First-principles data

Crystal  Symmetry  Case  Theory  Remark  Electron work function [eV]  measured
rhombohedral Bi  R-3m  (11-20) surface, 9.0 Å film  PBE+D3(BJ)  -  4.1  Bi (rhombohedral, R-3m): work function = 4.34 eV
B20 SnRh (001) surface  -  film thickness 10.3 Å  DFT (PBE)  -  4.4  -
Pt3VSe8  P-3m1  ultrathin sheet, 1 ML  PBE+D3(BJ)  -  5.3  -
Sn2TiSe6  R-3  ultrathin sheet, 1 ML  DFT (PBE)  -  5.8  -
Ti2HfC3 (10-10) surface  P-3m1  film thickness 5.5 Å  DFT (PBE)  -  4.2  -
ZrTi3CrN5 (110) surface  I4mm  film thickness 8.6 Å  HSE06 hybrid DFT  doubtful: this k-mesh is coarse for a metal  2.5  -
face-centered cubic Ru (110) surface  -  film thickness 6.7 Å  DFT (PBE)  -  4.4  Ru (hcp, P63/mmc): work function = 4.71 eV (298 K)
MoTiN2 (10-10) surface  P-3m1  film thickness 9.8 Å  DFT (PBE)  -  4.2  -
TlGaSSe  P3m1  sheet, 3 layers  DFT-LDA  doubtful  4.7  -
rock-salt ScN (001) surface  -  film thickness 9.0 Å  DFT (PBEsol)  -  3.3  -
cubic Mg2Ge (311) surface  -  film thickness 5.8 Å  DFT (PBEsol)  -  4.2  -
TaS2  R-3m  ultrathin sheet, number of layers: 3  DFT-LDA  -  5.3  TaS2 (P63/mmc): work function = 5.6 eV
Fe4ZrBaP4 (010) surface  C2/m  film thickness 5.7 Å  DFT (PBE)  doubtful  3.5  -
ScLaSi (100) surface  I4/mmm  film thickness 8.7 Å  DFT (PBE)  -  3.0  -
VMoN2  P-6m2  (11-20) surface, 6.9 Å film  r2SCAN meta-GGA  -  3.8  -
PdIr (10-11) surface  R-3m  film thickness 4.8 Å  DFT (PBE)  -  5.2  -
WCoP (001) surface  Pnma  film thickness 13.4 Å  DFT-LDA  -  4.6  -
AuCu3-type Pd3La (111) surface  -  film thickness 7.2 Å  r2SCAN meta-GGA  -  3.6  -
WTiO4  Cmmm  (010) surface, 13.7 Å film  r2SCAN meta-GGA  -  4.7  -
Hf3SSe2Te3  Cm  ultrathin sheet, number of layers: 2  rev-vdW-DF2  doubtful  4.9  -
ordered W0.5Mo0.5Si2 (100) surface  Cmmm  film thickness 9.0 Å  DFT (PBEsol)  -  4.4  -
orthorhombic RuB2 (100) surface  -  film thickness 5.7 Å  DFT-LDA  -  5.3  -
AlNi  -  (110) thin film, roughly 12 angstroms thick  vdW-DF  -  4.6  -
Al3NiPt  -  (11-20) thin film, ~8 Å thick, outermost Al replaced by Ge  DFT (PBE)  -  4.7  -